Calculated properties

| Crystal | Space group | System | Method | Remark | EA [eV] | observed |
|---|---|---|---|---|---|---|
| CuPt-ordered In0.5Ga0.5As(11-20) | - | thickness t = 8.3 Å | DFT (PBE) | - | 3.71 | - |
| Mn2 O7 V2(1 1 0) | #12 | thickness t = 15.0 Å | DFT (PBEsol) | - | 5.08 | Mn2 O7 V2 (phase not stated): electron affinity = 3.9 eV (intrinsically n-doped film, UPS and optical gap) |
| β-Si3N4(0001) | - | thickness t = 5.8 Å | DFT (PBEsol) | - | 3.92 | Si3N4 (amorphous): electron affinity = 2.1 eV |
| corundum (Al2O3) | - | (0001) surface plane, thickness t = 8.7 Å | WC | - | 1.76 | Al2O3 (phase not stated): electron affinity = 1.92 eV |
| ilmenite CdSnO3(11-20) | - | thickness t = 5.5 Å | PBE0 | - | 4.46 | - |
| ordered GaTe0.5Se0.5 | #8 | 2D slab, 4-layer | PBE+D3(BJ) | doubtful | 4.65 | - |
| Si2 Sn1(0 1 0) | #44 | hydrogen-terminated film, 6.2 Å thick | DFT (PBEsol) | - | 3.79 | - |
| orthorhombic TlF | Pbcm | sheet, 3 layers | rev-vdW-DF2 | - | 2.73 | - |
| 4H-SiC(10-10) | - | hydrogen-terminated film, 8.0 Å thick | DFT-LDA | - | 2.49 | - |
| ordered LiCl0.5Br0.5(1 1 0) | #123 | thickness t = 16.0 Å | TPSS | - | 1.33 | - |
| C2 Co1 N2 S2 | #12 | 2D slab, 3-layer | r2SCANh | doubtful | 4.39 | - |
| zinc-blende GaP(1 1 0) | #216 | thickness t = 7.7 Å | DFT (PBEsol) | - | 4.24 | electron affinity = 3.45 eV (single crystal, (110) face, cleaved surface, approximate preliminary value, photoemission) |
| rock-salt AlN(1 1 0) | - | thickness t = 5.7 Å | PBE0@PBE | - | 3.17 | AlN (P63mc): electron affinity = 1.9 eV |
| ordered W0.5Mo0.5O3 | #26 | 2D slab, 1L | RPBE | doubtful | 7.41 | - |
| wurtzite CuCl(10-10) | - | thickness t = 6.6 Å | vdW-DF | - | 3.92 | - |
| scheelite-type BaWO4(0 0 1) | - | thickness t = 12.9 Å | PW91 | - | 2.53 | - |
| Ag1 Cl5 Li4(1 0 0) | #139 | thickness t = 3.7 Å | HSE06 hybrid DFT | - | 2.64 | - |
| InTe | P63/mmc | sheet, 2 layers | PBE+D3(BJ) | - | 4.06 | - |
| Si3GeSn2 | I-4m2 | (100) surface, 4.1 Å film, hydrogen-capped | DFT (PBEsol) | - | 3.50 | - |
| ordered Mg0.5Zn0.5O(11-20) | #166 | thickness t = 6.1 Å | DFT-LDA | - | 4.01 | - |
| Mo1 S6 W2 | #8 | 2D slab, 2-layer | PBE+D3(BJ) | doubtful | 3.98 | - |
| tetragonal AgGaS2(1 1 0) | - | thickness t = 10.0 Å | DFT (PBEsol) | - | 4.39 | - |
| Br2 Cd1 | - | Au_Cd defect in a sheet, on 1 of 12 sublattice sites | HSE06 hybrid DFT | - | 5.54 | - |
| rock-salt SrTe(1 1 0) | #225 | thickness t = 14.0 Å | HSE06@PBE | - | 2.33 | SrTe (Fm-3m): electron affinity = 2.4 eV (temperature dependence of conductivity and thermionic emission) |